At the PBEsol level, HfSnS3Se in P3m1 (-1.2% strain applied along the [1-100] axis) (remark: doubtful: the gap is so narrow that the bands may be inverted) shows an effective mass of electrons of 0.42 m0.
According to PBEsol, PtCo3SiS2 in R-3m (at 15 GPa) has a volume strain εV of -8.519 %.
According to PBEsol, Mg2PCl in R3m (remark: without LO-TO splitting) has a top zone-centre optical mode of 395 1/cm.
At the PBE+D3(BJ) level, Mo2S3Se in R3m (remark: doubtful) shows an effective mass of electrons of 0.61 m0.
According to PBEsol, Sn6SSe2Te3 in C2/m has an E_form of -0.36 eV/atom.
According to r2SCAN, BaTiSi3O9 in P-6c2 (under biaxial strain of +0.5% in the (10-10) plane) has a calculated lowest direct bandgap of 3.702 eV.
According to PBE, CaFe4O8 in R-3m has a magnetic moment per atom of 0.46 μB per atom.
At the PET-MAD-S 1.6 (machine-learned potential) level, WMoPt2 in Pm shows a shear modulus (VRH average) of 115.6 GPa, a VRH Young's modulus of 304.0 GPa, a Voigt-Reuss-Hill Poisson ratio ν_VRH of 0.315, a longitudinal sound velocity vl (polycrystalline) of 4.847 km/s, a transverse sound velocity vt of the polycrystalline aggregate of 2.521 km/s and a Debye temperature ΘD from the average sound velocity of 338.4 K.
At the PBE level, CdHgZnTe3 in P3m1 shows an E_form of -0.33 eV/atom.
At the r2SCAN level, a nanosheet of Hf4TiSe10 shows a calculated bandgap energy of 0.47 eV.
According to r2SCAN+D3(BJ), MgCdPI in P3m1 (under biaxial strain of +0.5% in the (0001) plane) has a volume per atom of 30.9 A^3/atom.
At the PBEsol level, zincblende CdSe in F-43m shows a volume per atom of 28.2 A^3/atom. In experiments on CdSe (P63mc), the volume is 28.05 Å³/atom (diffraction).
According to MACE-MPA-0 (machine-learned potential), VPtNi in Pmmm (under biaxial strain of +3% in the (001) plane) has a volume per atom of 13.7 A^3/atom.
At the SevenNet-0+D3(BJ) (machine-learned potential) level, Al2AsSbO8 in P222 (remark: without LO-TO splitting) shows a top zone-centre optical mode of 830 1/cm.
According to SevenNet-0 (machine-learned potential), NbMoN2 in P-6m2 (under biaxial strain of -2% in the (0001) plane) has an E(ε) − E(0) of 13.84 meV atom⁻¹ and an average in-plane stress (tensile positive) of -10.73 GPa.
At the PBEsol level, a nanosheet of V2MoReSeS7 shows a largest atomic spin magnetic moment of 0.511 Bohr magnetons.
At the LAK level, Sb2B3N5 in R3m (+1% strain applied along the [0001] axis) shows an average DOS within approximately ±0.2 eV of the Fermi level of 0.280 states/eV per atom.
At the LDA level, WVO4 in Cmmm shows an average DOS within approximately ±0.2 eV of the Fermi level of 0.546 states/eV per atom.
At the GW (G0W0 from PBE) level, Al4PAs3 in Amm2 shows a calculated lowest direct bandgap of 2.017 eV.
At the PBEsol level, Rh in Fm-3m shows a volume per atom of 13.5 A^3/atom. Experimentally, it has a volume of 13.75 Å³/atom (diffraction).
According to HSE06, a nanosheet of GaSbSTe2 (remark: doubtful) has an electron affinity (EA) of 5.11 eV.
According to EAM (force field), Ni has a longitudinal sound velocity vl (polycrystalline) of 5.671 km/s, a transverse sound velocity vt of the polycrystalline aggregate of 2.989 km/s and a Debye temperature ΘD from the average sound velocity of 448.7 K. As measured, Ni (Fm-3m) has a longitudinal speed of sound of 6040 m/s (298 K), a transverse speed of sound of 2990 m/s (polycrystal, unmagnetized) and a Debye temperature of 375 K (coarse-grained).
At the r2SCAN level, Si2N2O in Cmc21 (+2% biaxial strain in the (100) plane) shows a direction-averaged hole mass mh (harmonic mean) of 2.345 m0.
According to PBE, ScAlTe2H2 in Pmm2 (pressurized to 4 GPa) has a volume per atom of 16.9 A^3/atom.